Computed values

When a neutral $\mathrm{H_{i}}$ center in trigonal GaCCl (P$\bar{3}$m1) (vs. pure elements, 24 atoms/cell) is calculated with LDA (remark: doubtful: it includes the strain energy of another functional's geometry), the energy of formation is 0.20 eV.

We ran PBE on rhombohedral ordered Mg$_{0.5}$Zn$_{0.5}$O (R$\bar{3}$m) and found that its theoretical energy band gap is 2.59 eV. In experiments on Mg0.5Zn0.5O (alloy), the band gap is 4.5 eV (film, metastable solid solution).

When the (100) surface of RhNiAs (P4/nmm) (7.1 Å film) is calculated with r2SCAN, the electronic DOS in a window of about ±0.2 eV centered on the Fermi energy is 0.573 states/eV per atom.

We ran r2SCAN on monoclinic ordered Ga$_{0.75}$Al$_{0.25}$N (Cm) and found that its theoretical energy band gap is 2.81 eV. As measured, Ga0.75Al0.25N (alloy) has an optical gap of 4.2 eV (film, nanostructure, 10 K, approximate absorption edge, waveguide layer in GaN quantum dot heterostructure, photoluminescence excitation).

When Sc2InN3 (C2/m) is calculated with PET-MAD-S 1.6 (machine-learned potential), the formation energy from the elements is -1.45 eV/atom.

When InGaAl4B2P8 (Pm) is calculated with PBEsol (remark: doubtful: it includes the strain energy of another functional's geometry), the formation energy from the elements is -0.30 eV/atom.

When the (111) facet of diamond cubic Si (Fd$\bar{3}$m) (H-terminated 12.5 Å slab) is calculated with PBE, the theoretical energy band gap is 1.01 eV. Experiment gives bulk Si (diamond structure, Fd-3m) a band gap of 1.1 eV (0 K).

We ran PBEsol on SiGe5N8 (I-4) and found that its bulk modulus B$_{0}$ is 203 GPa.

When cubic PdFe$_{3}$ (Fm$\bar{3}$m) is calculated with PBEsol, the cell volume per atom is 12.4 Å3/atom. Experimentally, PdFe3 (Pm-3m) has a volume of 13.91 Å³/atom (diffraction).

We ran MACE-MPA-0 (machine-learned potential) on a $\mathrm{Sb_{Si}}$ center in zinc-blende Si$_{0.5}$Ge$_{0.5}$ (1/16 substitution) and found that its substitution energy E$_{sub}$ is 0.26 eV.

When a sheet of FeSe (P4/nmm) (1 layer) is calculated with LDA (remark: doubtful), the electronic DOS in a window of about ±0.2 eV centered on the Fermi energy is 0.717 states/eV per atom.

We ran PBE+D3(BJ) on cubic AlSb (F$\bar{4}$3m) and found that its theoretical energy band gap is 1.24 eV. Experiment gives it a band gap of 1.6 eV (zincblende, 0 K).

We ran PBE on a neutral $\mathrm{H_{i}}$ center in ε-CoSi (32-atom host supercell, Si-rich regime) (remark: doubtful: it includes the strain energy of another functional's geometry) and found that its energy of formation is 1.06 eV.

We ran r2SCAN on PdAuSn8 (C222) (remark: doubtful: it includes the strain energy of another functional's geometry) and found that its formation energy from the elements is -0.06 eV/atom.

When a nanosheet of trigonal InGaSeTe (P3m1) (1 ML) is calculated with HSE06@PBE, the theoretical energy band gap is 1.03 eV.

We ran PBE+D3(BJ) on WMo3S8 (Imm2) and found that its unit-cell edge length a is 3.150 angstrom, its cell length b is 24.16 angstrom and its lattice constant c is 5.456 angstrom.

We ran PBEsol on a neutral $\mathrm{V_{Sc}}$ center in rhombohedral ScGaAl$_{2}$O$_{6}$ (R3) (vs. pure elements, 40 atoms/cell) and found that its energy of formation is 12.82 eV.

When a nanosheet of 6H-CdI$_{2}$ (P$\bar{3}$m1) (number of layers: 3) is calculated with PBE+D3(BJ), the electron affinity χ is 4.05 eV.

When a sheet of Sn2SeS3 (P-3m1) (3 layers) is calculated with PBE0@PBE, the electron affinity χ is 4.71 eV.

We ran r²SCAN+D3(BJ) on a $\mathrm{Sb_{Se}}$ center in t-Se (1/27 substitution) and found that its substitution energy E$_{sub}$ is 0.23 eV.

When the (100) facet of cubic PdSe$_{2}$ (Pa$\bar{3}$) (9.3 Å thick layer) is calculated with PBEsol, the work function φ is 4.82 eV. As measured, PdSe2 (puckered pentagonal layered, Pbca) has a work function of 4.88 eV (film, 20 layers, Kelvin probe force microscopy).

We ran LDA on a $\mathrm{Cd_{Zn}}$ center in tetragonal ZnIn$_{2}$ (I4/mcm) (with 25% cadmium) and found that its electronic DOS in a window of about ±0.4 eV centered on the Fermi energy is 0.397 states/eV per atom.

When the (010) facet of orthorhombic ordered Ta$_{0.4}$Nb$_{0.6}$N (Amm2) (22.2 Å thick layer) is calculated with PBE, the work function φ is 4.47 eV.

When a nanosheet of monoclinic HfZr$_{2}$S$_{6}$ (C2/m) (1 ML) is calculated with rev-vdW-DF2, the electron affinity χ is 5.56 eV.

When a film with its surfaces parallel to the (11$\bar{2}$0) planes of TaN (t ≈ 10 Å, outermost Ta atoms replaced with V) is calculated with r2SCAN, the work function φ is 3.90 eV.

When a nanosheet of rhombohedral TaNbMo$_{2}$O$_{11}$ (R3m) (1 ML) is calculated with HSE06@PBE (remark: doubtful), the ionization energy is 9.90 eV.

When the (101) facet of tetragonal SrFe$_{2}$As$_{2}$ (I4/mmm) (3.8 Å thick layer) is calculated with LDA, the max. atomic spin moment m$_{s}$ is 2.025 μB.

We ran PBEsol on trigonal Y$_{2}$Ga$_{4}$ScAlN$_{8}$ (P3m1) and found that its cell volume per atom is 13.1 Å3/atom.

When a sheet of BiSbSTe2 (C2/m) (1 layer) is calculated with PBE+D3(BJ), the formation energy from the elements is -0.19 eV/atom.

When the (11-20) surface of wurtzite GaSb (P63mc) (4.3 Å film) is calculated with revPBE+D3(BJ) (remark: doubtful: it includes the strain energy of another functional's geometry), the surface energy γ is 0.65 J/m^2.

When monoclinic Ti$_{2}$Ta$_{2}$NbVSi$_{12}$ (C2) is calculated with r2SCAN, the cell volume per atom is 14.0 Å3/atom.

We ran PBEsol on the (110) surface of Ti (Fm-3m) (5.7 Å film) and found that its electronic DOS in a window of about ±0.2 eV centered on the Fermi energy is 1.833 states/eV per atom.